compound	space group	system	theory	V/N [Å³/atom]	measured
C26H10F4S4	P2_1/c	1 GPa	rev-vdW-DF2	10.6	C26H10F4S4 (P21/c) at ambient pressure: volume = 11.46 Å³/atom (113 K, diffraction)